Compound, Space group, System, experimental value, Theory, Remark, Volume [Å³ per atom]
Pb4SnS4Se, R-3m, +1% biaxial strain in the (0001) plane, -, PBEsol, -, 26.0
cubic Sn₆SiO₈, No. 216, at 7.5 GPa, Sn6SiO8 (P63mc) at ambient pressure: volume = 18.77 Å³/atom (diffraction), HISS, -, 16.3
tetragonal copper thallium aluminum sulfide (Cu₂TlAlS₄), No. 121, -, -, PBE0, -, 20.3
trigonal intermetallic BaMn₂Bi₂, No. 164, -, -, HISS, not the ground state, 33.5
orthorhombic mercury magnesium selenide (HgMgSe₂), No. 26, -, -, r2SCAN, -, 27.9
Y4HfZrZn6, C2/m, -, -, vdW-DF-cx, -, 20.1
tetragonal silver mercury aluminum telluride (AgHg₂AlTe₄), No. 121, at 1.5 GPa, -, HSE06, -, 32.0
ErPtBi, F-43m, +2% biaxial strain in the (001) plane, -, PBEsol, -, 25.1
hexagonal titanium indium carbide (Ti₂InC), No. 194, -, -, PBEsol, -, 14.7
Cd4SSeTe2, R-3m, at 1.5 GPa, -, LDA, -, 22.9
hexagonal intermetallic ScCuIn, No. 194, -, -, r2SCAN, -, 18.7
RhPt2Al2, C2/m, -, -, PBEsol, -, 14.9
orthorhombic AlB₂N₃, No. 36, +1% biaxial strain in the (001) plane, -, PBEsol, -, 7.3
Ni4Au, R-3m, -, -, r2SCAN, -, 12.3
NbMoCuAl3, R3m, -, -, HSE06, -, 14.4
tetragonal tin silicide (SnSi₅), No. 119, -, -, r2SCAN, -, 22.3
trigonal TaNb₂Si₃C₆, No. 156, -, -, MS2, -, 12.2
rhombohedral P₄Te₃, No. 166, at 1.5 GPa, -, r2SCAN+D4, -, 21.6
RbAu3Te2, P-3m1, -, -, PBEsol+D3(BJ), doubtful: it relaxed to a cell whose proportions differ from the given one's by over 8%, 28.1
hexagonal intermetallic TaPd₃, No. 194, -, TaPd3 (I4/mmm): volume = 15.01 Å³/atom (diffraction), optB88-vdW, -, 15.5
hexagonal lithium copper sulfide (LiCuS), No. 194, -, -, r2SCAN, -, 14.8
tetragonal MoP (molybdenum monophosphide), No. 109, -, MoP (P-6m2): volume = 14.35 Å³/atom (diffraction), BEEF-vdW, -, 14.6
LiNbO3-type ZnGeO3, R3c, -2% uniaxial strain along [11-20], -, rigid-ion Morse (force field), -, 9.4
orthorhombic silver thallium telluride (AgTlTe), No. 62, -0.8% biaxial strain in the (001) plane, unstrained AgTlTe (Pnma): volume = 27.63 Å³/atom (diffraction), PET-OMat-S (machine-learned potential), -, 28.8